Calculations on trigonal In2Zr3Lu (space group P-3m1, No. 164) (in the HfZr3In2 lattice) with r²SCAN yield a lowest optical phonon at the zone centre (negative if imaginary) of 71.05 cm⁻¹.
With r²SCAN+SOC, we obtain for trigonal In6N2P3As (space group P3m1, No. 156) a calculated band gap of 0.00 eV.
Calculations on trigonal MoCrSi4C6 (space group P3m1, No. 156) with GGA-PBEsol yield a formation energy of 0.10 eV/atom.
Calculations on tetragonal Rb2TeBr4 (space group I4/mmm, No. 139) (in the Rb2SeBr4 lattice) with evGW0@PBEsol yield a calculated smallest direct gap of 4.236 eV.
With LDA, we obtain for tetragonal GaAuTe2 (space group I-42d, No. 122) (remark: without LO-TO splitting) a highest zone-center phonon of 207 cm-1.
Calculations on GaAl4P2N3 (space group C2) with PBEsol+D3(BJ) yield an electron effective mass of 0.32 m_e.
With r²SCAN, we obtain for triclinic HgMn3Te4 (space group P1, No. 1) a lattice constant a of 4.499 Å, a lattice constant b of 7.396 Å, a lattice constant c of 7.790 Å, a density of 5.610 g/cm³, a mean distance to the nearest neighbour of 2.741 Å and a shortest distance from Hg to its first shell of neighbours of 2.838 Å.
With r²SCAN, we obtain for rhombohedral TaLiSe3 (space group R3c, No. 161) a density of 6.376 g/cm³, a mean distance to the nearest neighbour of 2.481 Å, a lattice constant a of 6.596 Å, a lattice constant c of 17.62 Å and a mean distance from the Se site to its 4 nearest neighbours of 2.650 Å.
With r²SCAN, we obtain for rhombohedral LuNaPo2 (space group R-3m, No. 166) a hole mass (harmonic mean over directions) of 0.229 m_e.
Calculations on Ba2MgSe2I2 (space group I4/mmm) with r²SCAN yield a hole mass (harmonic mean over directions) of 0.707 m_e.
With GGA-PBEsol, we obtain for hexagonal SnRh (space group P63/mmc, No. 194) (remark: doubtful) a Drude plasma energy (along c) of 4.133 eV and a resistivity times mean free path, ρλ (along c) of 22.79 10⁻¹⁶ Ω m².
Calculations on L12 AgPt3 (+0.8% equibiaxial strain in (001)) with HSE (remark: without LO-TO splitting) yield a highest zone-center phonon of 202 cm-1.
Calculations on monoclinic PuCs2BrCl5 (space group Cm, No. 8) with HSE (remark: doubtful: it includes the strain energy of another functional's geometry) yield an energy of mixing from Cs2PuCl6 and Cs2PuBr6 in the P-3m1 structure of 1.812 meV/atom.
Calculations on CaZrTi2O7 (space group C2) with r²SCAN yield a volume of 14.1 Å³/atom.
With SG4, we obtain for monoclinic CuRhTi (space group C2/c, No. 15) a volume of 13.6 Å³/atom.
With r²SCAN, we obtain for orthorhombic RhTiSi (space group Pnma, No. 62) a density of states within about 0.4 eV of the Fermi level of 0.693 states/eV per atom, a shear modulus (Hill average) of 99.24 GPa, a Young's modulus (Hill average) of 255.9 GPa, a Poisson's ratio (Hill average) of 0.289, a longitudinal speed of sound in a polycrystal of 6.965 km/s and a transverse speed of sound in a polycrystal of 3.793 km/s.
With GGA-PBEsol, we obtain for stannite-type ZnCu2GeSe4 (uniaxial strain ε = -2.4% along [100]) a calculated band gap of 0.00 eV. In experiments on unstrained ZnCu2GeSe4 (phase not stated), the band gap is 1.6 eV (direct).
Calculations on rhombohedral InTe (space group R3m, No. 160) (-1.5% equibiaxial strain in (0001)) with PET-MAD-S 1.6+D3(BJ) (machine-learned potential) (remark: without LO-TO splitting) yield a highest zone-center phonon of 212 cm-1.
Calculations on trigonal ordered In0.5Ga0.5P (space group P3m1, No. 156) (at 0.5 gigapascals) with GW (G₀W₀@PBE) yield a calculated smallest direct gap of 1.305 eV. When In0.5Ga0.5P (alloy, F-43m) at ambient pressure is measured, the band gap is 1.9 eV (295 K).
Calculations on tetragonal ZrGeO4 (space group I41/amd, No. 141) (-1% equibiaxial strain in (001)) with PET-MAD-S 1.6 (machine-learned potential) yield a volume of 11.6 Å³/atom. When unstrained ZrGeO4 (I41/a) is measured, the volume is 10.41 Å³/atom (diffraction).
Calculations on trigonal SnLiNaF6 (space group P312, No. 149) (in the NaLiTiF6 lattice) with PBEsol+SOC yield a calculated band gap of 5.45 eV.
Calculations on trigonal ZnCdMgO3 (space group P-3m1, No. 164) with r²SCAN+D4 yield a lowest optical phonon at the zone centre (negative if imaginary) of 61.02 cm⁻¹, a mean electronic relative permittivity of 4.423 and a long-wavelength refractive index (mean over directions) of 2.103.
Calculations on monoclinic Al2Ni2Co4Nb3Ti (space group Cm, No. 8) with SevenNet-l3i5 (machine-learned potential) (remark: doubtful: the cell and its end members may not have kept one structure) yield an energy of mixing from Ti2Co2NiAl and Nb2Co2NiAl in the Cmmm structure of 8.838 meV/atom.
With PET-OMat-S (machine-learned potential), we obtain for CuAl2-type FeGe2 (-2.4% [001] uniaxial strain, lateral dimensions fixed) an energy relative to the unstrained cell of 7.341 meV/atom and a uniaxial stress, positive in tension of -6.763 GPa.
With SOGGA, we obtain for CsTlAg2Br3Cl (space group P1) a calculated band gap of 2.29 eV.
With GGA-PBEsol, we obtain for orthorhombic ScMgB4 (space group Pmma, No. 51) (2:2 superlattice) a density of states within about 0.4 eV of the Fermi level of 0.189 states/eV per atom, a shear modulus (Hill average) of 168.2 GPa, a Young's modulus (Hill average) of 382.9 GPa, a Poisson's ratio (Hill average) of 0.138, a longitudinal speed of sound in a polycrystal of 11.14 km/s and a transverse speed of sound in a polycrystal of 7.217 km/s.
With mBEEF, we obtain for monoclinic In2H2O2SeS (space group Pm, No. 6) (remark: doubtful: it includes the strain energy of another functional's geometry) a formation energy of -1.04 eV/atom.
Calculations on tetragonal InK3Br4 (space group I4/mmm, No. 139) (+1.2% equibiaxial strain in (001)) with r²SCAN yield a volume of 36.9 Å³/atom.
With LDA (VWN), we obtain for cubic Cr (space group Pm-3n, No. 223) a density of states within about 0.4 eV of the Fermi level of 0.860 states/eV per atom.
With GGA-PBEsol, we obtain for cubic AlGaPd (space group F-43m, No. 216) (remark: doubtful: two programs disagree under PBEsol) a resistivity at 300 K of 8.0 μΩ cm.
With HSE03, we obtain for ScTiNi4 (space group F-43m) a density of states within about 0.2 eV of the Fermi level of 0.654 states/eV per atom.
With HSE12, we obtain for tetragonal CuAgSb (space group P4/nmm, No. 129) a calculated band gap of 0.00 eV.